First-principles data

* CsH (Pm-3m), +1% (111) biaxial strain: PBEsol lattice constant a 3.746 Å, density 4.232 g/cm³, mean distance to the nearest neighbour 3.205 Å, shortest distance from H to its first shell of neighbours 3.205 Å, longest distance from H to its first shell of neighbours 3.256 Å, strain normal to the (111) plane -0.774 % [experimental value: unstrained CsH (Pm-3m): a = 3.82 Å (powder, 100 K); unstrained CsH (cubic, Fm-3m): density 3.42 g/cm³ (298 K)]
* Ba2Ag2S2Se (C2/m): r2SCAN lattice constant a 14.88 Å, lattice constant b 4.458 Å, lattice constant c 6.310 Å, density 5.268 g/cm³, mean distance to the nearest neighbour 2.730 Å, β of the conventional cell 107.5 °
* Ru3Ni2Cu (P4mm), -2.25% (001) biaxial strain: r2SCAN lattice constant a 2.574 Å, lattice constant c 11.03 Å, density 11.00 g/cm³, mean distance to the nearest neighbour 2.536 Å, shortest distance from Ni to its first shell of neighbours 2.490 Å, longest distance from Ni to its first shell of neighbours 2.578 Å
* BaCu2O2 (I41/amd): PBEsol lattice constant a 5.671 Å, lattice constant c 9.973 Å, density 6.138 g/cm³, mean distance to the nearest neighbour 1.978 Å [experimental value: a = 5.722, c = 10.064 Å (diffraction)]
* Hg3Zn5S7Se (P3m1): r2SCAN lattice constant a 3.955 Å, lattice constant c 26.30 Å, density 5.742 g/cm³, mean distance to the nearest neighbour 2.383 Å
* α-O, -1% [010] uniaxial strain: HSE06+D3 (remark: doubtful: two programs disagree under rVV10) lattice constant a 6.090 Å, lattice constant b 3.399 Å, lattice constant c 4.311 Å, mean distance to the nearest neighbour 1.209 Å
* CaO (Pm-3m), at 2 GPa: HSE06 lattice constant a 2.898 Å, density 3.824 g/cm³, mean distance to the nearest neighbour 2.510 Å, shortest distance from Ca to its first shell of neighbours 2.510 Å, longest distance from Ca to its first shell of neighbours 2.510 Å, change in volume -1.631 % [experimental value: CaO (Fm-3m) at ambient pressure: density 3.32 g/cm³ (293 K, approximate)]
* Pb2ZrSnO6 (Pmm2): HSE06 lattice constant a 4.126 Å, lattice constant b 5.805 Å, lattice constant c 5.903 Å, density 8.459 g/cm³, mean distance to the nearest neighbour 2.098 Å, shortest distance from Sn to its first shell of neighbours 2.010 Å
* Fe2Mn3Pt (P-3m1), -1.2% biaxial strain in the (0001) plane: PBEsol lattice constant a 4.026 Å, lattice constant c 5.080 Å, density 10.98 g/cm³, mean distance to the nearest neighbour 2.450 Å, shortest distance from Pt to its first shell of neighbours 2.520 Å, longest distance from Pt to its first shell of neighbours 2.540 Å
* Ac2HfN2S2 (I4/mmm), +1.5% uniaxial strain along [001]: HSE06 lattice constant a 4.288 Å, lattice constant c 15.35 Å, density 8.526 g/cm³, mean distance to the nearest neighbour 2.480 Å, shortest distance from S to its first shell of neighbours 2.647 Å, longest distance from S to its first shell of neighbours 2.647 Å
* Mg3GaSn4 (Pmmm), +1% (001) biaxial strain: r2SCAN lattice constant a 4.354 Å, lattice constant b 4.547 Å, lattice constant c 9.467 Å, density 5.471 g/cm³, mean distance to the nearest neighbour 3.148 Å, shortest distance from Ga to its first shell of neighbours 3.148 Å
* Cs3Rb3Bi2 (P3m1): HSE06 lattice constant a 6.555 Å, lattice constant c 11.96 Å, density 4.003 g/cm³, mean distance to the nearest neighbour 3.872 Å, shortest distance from Cs to its first shell of neighbours 3.944 Å, longest distance from Cs to its first shell of neighbours 4.312 Å
* C20H8S2 (P2_1/c): r2SCAN+D3(BJ) lattice constant a 9.614 Å, lattice constant c 17.06 Å, density 1.648 g/cm³, mean distance to the nearest neighbour 1.251 Å, β of the conventional cell 116.1 °, shortest distance from H to its first shell of neighbours 1.082 Å [experimental value: a = 9.659, b = 4.373 Å (single crystal, 173 K, single-crystal X-ray diffraction, on the paper's own axes)]
* PbHfO3 (Ima2): HSE06 lattice constant a 5.504 Å, lattice constant b 9.877 Å, lattice constant c 5.531 Å, density 9.581 g/cm³, mean distance to the nearest neighbour 2.112 Å, shortest distance from O to its first shell of neighbours 2.020 Å
* A-type Tb2O3, -1% (0001) biaxial strain: PBEsol lattice constant a 3.632 Å, shortest distance from Tb to its first shell of neighbours 2.192 Å
* C16H10HgN4O2 (P-1), pressure: 1 GPa: r2SCAN+D3(BJ) lattice constant a 4.542 Å, lattice constant b 7.068 Å, lattice constant c 10.71 Å, density 2.560 g/cm³, mean distance to the nearest neighbour 1.196 Å, shortest distance from Hg to its first shell of neighbours 2.048 Å [experimental value: C16H10HgN4O2 (P-1): a = 4.555, b = 7.537, c = 10.635 Å (single crystal, 85 K, single-crystal X-ray diffraction, on the paper's own axes)]